Calculated properties

formula & symmetry & system & experimental value & functional & result \\
\hline
C₆H₁₀O₆ & C2 & 6 GPa & - & evGW0@r2SCAN & calculated direct gap Eg,dir 7.921 eV \\
manganese metagermanate ilmenite & - & (0001) plane strained biaxially by -1.5% & - & DFT (r2SCAN) & calculated direct gap Eg,dir 2.268 eV \\
C₄H₆I₂N₂Zn & Cmcm & 0.5 GPa & - & DFT (LDA) & calculated direct gap Eg,dir 3.636 eV \\
Cu2ZnO4 & I41/a & +1.2% biaxial strain in the (001) plane & - & DFT (LDA) & calculated direct gap Eg,dir 0.505 eV \\
Sn₂Pt₃S₅Se₅ & P3m1 & 4 GPa & - & HSE06+D3(BJ) & calculated direct gap Eg,dir 1.388 eV \\
Ta₂O₅ (tantalum pentoxide) & C2/m & 3 GPa & Ta2O5 (Amm2) at ambient pressure: band gap 4.0 eV (powder, diffuse reflectance) & TM & calculated direct gap Eg,dir 2.198 eV \\
Mg2La3YO8 & Amm2 & - & - & hybrid DFT (HSE06) & calculated direct gap Eg,dir 4.190 eV; median optical transition energy 9.573 eV \\
ZrSnPtSe6 & P3m1 & - & - & HSE03 & calculated direct gap Eg,dir 1.294 eV \\
Hg₂SO₄ (mercurous sulfate) & P2/c & - & - & rev-vdW-DF2 & calculated direct gap Eg,dir 2.544 eV \\
cesium copper hafnium selenide (Cs₂Cu₂HfSe₄) & C222 & - & - & hybrid DFT (HSE06) & calculated direct gap Eg,dir 3.109 eV \\
WMo₂S₃Se₃ & Cm & - & - & mTASK & calculated direct gap Eg,dir 1.702 eV \\
stannite Cu₂ZnSiTe₄ & I4̄2m & - & band gap 1.47 eV (stannite, 300 K, direct) & WC & calculated direct gap Eg,dir 0.204 eV \\
PbC₂O₄ (lead oxalate) & C2/c & - & - & hybrid DFT (HSE06) & calculated direct gap Eg,dir 4.263 eV \\
C₁₀H₁₂As₂O₄ & P1̄ & - & - & DFT (LDA) & calculated direct gap Eg,dir 3.793 eV \\
AuInGeSe2S2 & C2 & +0.8% uniaxial strain along [100] & - & hybrid DFT (HSE06) & calculated direct gap Eg,dir 1.782 eV; energy relative to the unstrained structure 0.293 meV/atom; axial stress under uniaxial loading (tensile positive) 0.568 GPa \\
3R-Lu₂CCl₂ & - & 1 GPa & - & HSE06+D3 & calculated direct gap Eg,dir 1.887 eV; orientationally averaged effective hole mass (harmonic average) 0.915 m_0 \\